First-principles data

r²SCAN gives Na3ZrF8 [Cmcm] an E above hull of 56 meV atom⁻¹, a cohesive energy per atom of 4.51 eV per atom and a crystal density of 2.80 g/cm3.
r2SCAN+rVV10 predicts that C8N4S3 [P21/c] has a mean atomic volume of 15.4 Å³ per atom. Measurements on it find a volume of 15.92 Å³/atom (150 K, diffraction).
r2SCAN+U+rVV10 predicts that Cs5RbZnCoO5 [Cm] has a Co local moment of 2.35 Bohr magnetons.
r²SCAN gives EuOsRhB2 [F222] a ρ × λ (worst axis) of 32.7 ×10⁻¹⁶ Ω m² and a degree of spin polarization of the current of -49 %.
r²SCAN gives Pd2Ag5Au2 [P-1] a volume-specific absorption cross-section σ_abs/V of a small sphere in H₂O (400–700 nm) of 27 μm²/μm³ and a volume-specific absorption cross-section σ_abs/V of a small sphere in H₂O (700–1350 nm) of 4.7 μm²/μm³.
r2SCAN+rVV10 predicts that Y2ScZrSb2 [Immm] has a largest magnetic moment from the spin density integrated over an atomic sphere of 0.91 Bohr magnetons.
r²SCAN predicts that Na2Cu3O4 [C2/m] has a formation energy of -1.03 eV per atom.
r²SCAN gives Li2Pd3P [R-3m] an ε_2 at 3 eV excluding the intraband (Drude) term of 11 and an ε_2 at 5 eV excluding the intraband (Drude) term of 5.1.
r²SCAN gives ZrCuSiAs [P4/nmm] a bulk elastic modulus of 133 GPa.
r2SCAN+rVV10 gives PuHCl6 [C2/c] a H–Cl nearest-neighbor distance of 1.55 angstrom and a Pu–Cl nearest-neighbor distance of 2.45 angstrom.
r2SCAN+rVV10 shifted to the HSE06 gap gives RbNb4Br11 [Pmma] a refractive index in the long-wavelength limit of 2.61, a high-frequency dielectric constant of 6.80, a n at 589 nm of 2.46, a Δn(λ → ∞) of 0.513, a birefringence at a wavelength of 589 nm of 0.538 and a direct absorption edge (α = 1 μm⁻¹) of 1.29 eV.
r²SCAN gives Y2Mg3Ru2 [C2/m] a bare plasma frequency ω_pl of 2.96 eV, a v_F,rms of 3.46 ×10⁵ m/s, a product of electrical resistivity ρ and carrier mean free path λ of 21.8 ×10⁻¹⁶ Ω m², a minimum unscreened plasma frequency of 2.64 eV, an ω_p,max of 3.21 eV and a figure of merit ρλ along the optimal transport axis of 20.3 ×10⁻¹⁶ Ω m².